PET-OMat-S (machine-learned potential) run on Ga2AlAs3 (P3m1) finished: c44 = 35.06 GPa, ν (Hill average) = 0.237, calculated Vickers hardness (empirical relation) = 5.952 GPa, isotropic aggregate V_P = 5.006 km/s, polycrystalline shear wave velocity = 2.939 km/s, θ_D from elastic constants = 337.6 K
Stillinger-Weber (force field) run on tetragonal Hg5S2Se3 (I-4m2) finished: c44 = 25.10 GPa, ν (Hill average) = 0.340, isotropic aggregate V_P = 3.255 km/s, polycrystalline shear wave velocity = 1.604 km/s, θ_D from elastic constants = 179.0 K
PBE+U run on cubic Mg3Sc (Pm-3m) finished: c44 = 42.65 GPa, ν (Hill average) = 0.328
PBE run on trigonal Cd3Hg3SSe5 (P3m1) (remark: doubtful) finished: c44 = 11.86 GPa, ν (Hill average) = 0.368, isotropic aggregate V_P = 3.106 km/s, polycrystalline shear wave velocity = 1.419 km/s, θ_D from elastic constants = 153.9 K
PET-OMat-S (machine-learned potential) run on tetragonal CuRuTi2 (P4/mmm) finished: c44 = 63.33 GPa, ν (Hill average) = 0.331, isotropic aggregate V_P = 5.666 km/s, polycrystalline shear wave velocity = 2.846 km/s, θ_D from elastic constants = 389.1 K
r2SCAN run on B2 LaMg (Pm-3m) finished: c44 = 37.61 GPa, ν (Hill average) = 0.247, isotropic aggregate V_P = 3.822 km/s, polycrystalline shear wave velocity = 2.215 km/s, θ_D from elastic constants = 231.8 K
PET-OMat-S (machine-learned potential) run on tetragonal CoPd2Si6 (I4/mmm) finished: c44 = 26.66 GPa
PBEsol run on HfZn3 (Pm-3m) finished: c44 = 81.95 GPa, ν (Hill average) = 0.314, isotropic aggregate V_P = 4.274 km/s, polycrystalline shear wave velocity = 2.225 km/s, θ_D from elastic constants = 296.1 K
PET-MAD-S 1.6 (machine-learned potential) run on MgAg2GeTe4 (I-4) finished: c44 = 18.31 GPa
PET-OMat-S (machine-learned potential) run on PbSi5 (P3m1) finished: c44 = 29.57 GPa, ν (Hill average) = 0.272, isotropic aggregate V_P = 5.257 km/s, polycrystalline shear wave velocity = 2.942 km/s, θ_D from elastic constants = 341.1 K
PBE run on In2AlAs2Sb (I-4m2) finished: c44 = 32.02 GPa, ν (Hill average) = 0.278, calculated Vickers hardness (empirical relation) = 3.838 GPa, isotropic aggregate V_P = 4.083 km/s, polycrystalline shear wave velocity = 2.264 km/s, θ_D from elastic constants = 243.0 K
revTPSS run on Au finished: c44 = 45.30 GPa; vs lab value: C44 43.6 GPa (fcc, single crystal)
PET-OMat-S (machine-learned potential) run on tetragonal Al3AsP2 (I-4m2) finished: c44 = 56.27 GPa
PBE run on cubic GePtZr (F-43m) finished: c44 = 76.71 GPa
Stillinger-Weber (force field) run on Hg3S2Se (P3m1) finished: c44 = 20.01 GPa, ν (Hill average) = 0.341, isotropic aggregate V_P = 3.410 km/s, polycrystalline shear wave velocity = 1.676 km/s, θ_D from elastic constants = 189.0 K
PET-OMat-S (machine-learned potential) run on hexagonal Co6TaTi (P-6m2) finished: c44 = 77.89 GPa, ν (Hill average) = 0.311, isotropic aggregate V_P = 5.636 km/s, polycrystalline shear wave velocity = 2.950 km/s, θ_D from elastic constants = 432.1 K
PET-OMat-S (machine-learned potential) run on RuNiGa2 (P4/mmm) finished: c44 = 68.93 GPa, ν (Hill average) = 0.323, isotropic aggregate V_P = 5.194 km/s, polycrystalline shear wave velocity = 2.656 km/s, θ_D from elastic constants = 374.8 K
SevenNet-l3i5 (machine-learned potential) run on HfMoCN (P3m1) finished: c44 = 124.2 GPa, ν (Hill average) = 0.343, isotropic aggregate V_P = 6.620 km/s, polycrystalline shear wave velocity = 3.240 km/s, θ_D from elastic constants = 485.8 K
Stillinger-Weber (force field) run on trigonal HgS3SeZn3 (P3m1) finished: c44 = 24.08 GPa, ν (Hill average) = 0.355, isotropic aggregate V_P = 4.519 km/s, polycrystalline shear wave velocity = 2.144 km/s, θ_D from elastic constants = 257.6 K
PBEsol run on rock-salt ZrN (Fm-3m) finished: c44 = 124.6 GPa; vs lab value: C44 138 GPa (295 K, neutron scattering)
r2SCAN run on cubic GaO3Sc (Pm-3m) finished: c44 = 82.09 GPa, ν (Hill average) = 0.292, isotropic aggregate V_P = 8.186 km/s, polycrystalline shear wave velocity = 4.437 km/s, θ_D from elastic constants = 672.5 K
AM05 run on cubic Zn3Zr (Pm-3m) finished: c44 = 96.39 GPa, ν (Hill average) = 0.272, isotropic aggregate V_P = 5.260 km/s, polycrystalline shear wave velocity = 2.946 km/s, θ_D from elastic constants = 390.6 K
PET-OMat-S (machine-learned potential) run on tetragonal CdHgTe2 (P-4m2) finished: c44 = 19.43 GPa, ν (Hill average) = 0.320, isotropic aggregate V_P = 2.821 km/s, polycrystalline shear wave velocity = 1.452 km/s, θ_D from elastic constants = 145.7 K
revTPSS run on B2 AlNi finished: c44 = 135.2 GPa, ν (Hill average) = 0.300, isotropic aggregate V_P = 6.824 km/s, polycrystalline shear wave velocity = 3.650 km/s, θ_D from elastic constants = 534.6 K; vs lab value: C44 112 GPa (B2, single crystal, 298 K), Poisson's ratio 0.307